## Zr3Si3N8 in #159
r2SCAN results
V/N: 14 Å³ per atom

## AlGaN2 in #156, biaxially strained by -1% in the (0001) plane
PBE results
relative change in the (0001) interplanar spacing: 0.479 %

## thortveitite-type Mg2As2O7 in C2/m
HSE06@PBE results
theoretical energy gap: 5.1 eV

## Ga4TeSe2S in #156, -4.5% equibiaxial strain in (0001), other strain components zero
LDA results
energy difference ΔE with respect to the unstrained lattice: 42.41 meV per atom
avg. in-plane stress (+ = tension): -6.839 GPa

## Sn3CuAu2 in #12, biaxially strained by -1.2% in the (100) plane
PBEsol results
theoretical energy gap: 0.0 eV

## Co2PdFe in #139, biaxially strained by +1.2% in the (001) plane
r2SCAN results
V/N: 12 Å³ per atom

## SnAu2Pd in #216
MACE-MPA-0 (machine-learned potential) results
lowest zone-centre optic mode frequency (negative when imaginary): 79.77 cm-1

## rhodochrosite (MnCO3) in R-3c, -3% biaxial strain in the (0001) plane, other dimensions held
PBE results
highest spin moment of any atom: 4.447 Bohr magnetons
energy difference ΔE with respect to the unstrained lattice: 18.92 meV per atom
avg. in-plane stress (+ = tension): -9.585 GPa
experiment: unstrained MnCO3 (calcite, R-3c): ordered moment 5 μB (for Mn)

## Mo2S3Se in #156, under uniaxial strain of +3.6% in the [1-100] direction, other dimensions fixed
HSE06@PBE results
theoretical Eg^dir: 1.721 eV

## LaB6 in #221
PET-MAD-S 1.6 (machine-learned potential) results
lowest zone-centre optic mode frequency (negative when imaginary): 128.6 cm-1

## Mg3Sr3N4 in #10, at the lattice parameters of Ca3Mg3N4
PBEsol results
remark: doubtful
DOS near EF (about ±0.2 eV): 0.021 states/eV per atom

## SnPbNF, ultrathin sheet, +2.4% in-plane biaxial strain
PBE results
theoretical Eg^dir: 0.962 eV

## CuRhCo6Ta4 in #8
PET-OMat-S (machine-learned potential) results
formation energy from the elements: -0.2 eV/atom

## Pt3CrSi4 in #146
PET-OMat-S (machine-learned potential) results
lowest zone-centre optic mode frequency (negative when imaginary): 65.90 cm-1

## CsCl-type GaCo, uniaxial strain ε = -2.4% along [110]
AM05 results
remark: without LO-TO splitting
highest-frequency Γ mode without LO–TO splitting: 255 cm-1

## SnGeSi2O8 in #5, +3.6% equibiaxial strain in (001), other strain components zero
PBEsol results
average nearest-neighbor distance: 1.667 angstrom
min. Ge–1NN distance: 1.741 angstrom
maximum distance from Ge to its first-shell neighbors: 1.742 angstrom

## Li4NbO4 in I4/m, +1.5% uniaxial strain along [100]
PBEsol results
DOS near EF (about ±0.2 eV): 0.031 states/eV per atom

## AlMo6Ti in #200, uniaxial strain ε = +1.5% along [111]
EAM (force field) results
energy difference ΔE with respect to the unstrained lattice: 2.697 meV per atom
tension-positive uniaxial stress: 3.536 GPa

## SnHfSi2O8 in #119, biaxially strained by -1.2% in the (001) plane
PBEsol results
theoretical energy gap: 3.0 eV

## SnHgN2 in #187
LDA results
avg. Fermi velocity vF: 3.292 10⁵ m/s

## cubic antiperovskite PbSr3O
LDA results
V/N: 26 Å³ per atom
experiment: volume 27.32 Å³/atom (diffraction)

## GaInTe2, ultrathin sheet
LDA results
theoretical Eg^dir: 1.394 eV

## Al6WNb in #123
r2SCAN results
DOS near EF (about ±0.2 eV): 0.389 states/eV per atom

## zinc-blende SiGe, biaxially strained by +1.5% in the (001) plane
r2SCAN results
theoretical Eg^dir: 1.792 eV